{"compound": "PtHfSe2S2", "space_group": "P2/m", "method": "r2SCAN+D4", "theoretical band gap [eV]": 0.77}
{"compound": "BaGe7P12", "space_group": "#148", "measured": "band gap 1.6 eV (powder, diffuse reflectance)", "method": "HSE06", "theoretical band gap [eV]": 1.62}